| crystal | symmetry | system | theory | remark | result | experiment |
|---|---|---|---|---|---|---|
| Sn₂Al₂BaO₈ | P-3, #147 | - | G0W0+BSE | - | Eb (lowest direct exciton) 1.074 eV; excitation energy of the lowest-lying bright excitonic state 4.005 eV; real part of the complex refractive index at 589 nm with excitonic effects 1.774 | - |
| alpha-molybdenum monoboride | - | at p = 2 GPa | PBEsol | - | volume per atom 10.1 Å³/atom | MoB (I41/amd) at ambient pressure: volume 10.23 Å³/atom (diffraction) |
| Ag2CdSnSe2Te2 | C2 | - | r2SCAN | - | volume per atom 30.9 Å³/atom | - |
| MnSn3O8 | R-3m | - | HSE06 | - | maximum atom-resolved spin moment 3.150 μ_B; median of the energy distribution of optical transitions 7.733 eV | - |
| Mg₃HgS₂Te₂ | R3m, #160 | - | PBEsol | doubtful: the gap is so narrow that the bands may be inverted | directionally averaged hole effective mass (harmonic mean) 0.147 m₀ | - |
| Zr₄Te₃SeH₄I₄ | R3m, #160 | - | r²SCAN+rVV10 | - | mass density 6.149 g/cm^3; mean nearest-neighbour (NN) spacing 2.533 Å; unit cell dimension a 7.496 Å; c 22.29 Å; mean distance d_avg of the 3 nearest atoms from the Zr site 2.165 Å | - |
| Ag₂CdBaTe₂F₂ | P4mm, #99 | - | PBEsol | - | formation energy from the elements -1.34 eV atom⁻¹ | - |
| Cd₂Co₂AuRhTa₂ | P-4m2, #115 | - | PBEsol | - | density of states within about 0.4 eV of the Fermi energy 0.618 states/eV per atom; electron spin polarization in an energy window around EF 0.94 %; maximum atom-resolved spin moment 1.044 μ_B | - |
| CoTi₃Hf₃Sb₂ | P-62m, #189 | - | HSE06 | - | calculated electronic band gap 0.00 eV | - |
| WUN₄ | P4/mmm, #123 | under biaxial strain of +1.5% in the (001) plane | SG4 | - | density of states within about 0.2 eV of the Fermi energy 0.452 states/eV per atom; elastic strain energy 9.562 meV atom⁻¹; average in-plane normal stress (+ tensile, − compressive) 9.273 GPa | - |
| CuNi₆Ti₅ | Immm, #71 | - | r2SCAN | - | formation energy from the elements -0.33 eV atom⁻¹ | - |
| bismuth niobate | Cmc2₁, #36 | - | HSE06 | - | maximum first-shell bond length around oxygen 2.316 Å | - |
| AlGaInSb₃ | Cm, #8 | uniaxial strain ∥ [001]: +3% | PBEsol | without LO-TO splitting | top zone-centre optical mode 305 cm-1 | - |
| Al₃Ga₅N₅As₃ | Pm, #6 | - | r2SCAN | - | density of states within about 0.4 eV of the Fermi energy 0.114 states/eV per atom | - |
| PbAs | C2/m | - | r²SCAN+rVV10 | - | volume per atom 30.0 Å³/atom | - |
| In₂Zn₅S₈ | I-4m2, #119 | uniaxial strain ∥ [110]: -0.8% | PBEsol | - | directionally averaged hole effective mass (harmonic mean) 0.477 m₀; elastic strain energy 0.211 meV atom⁻¹; longitudinal stress in uniaxial tension (+) or compression (−) -0.345 GPa | - |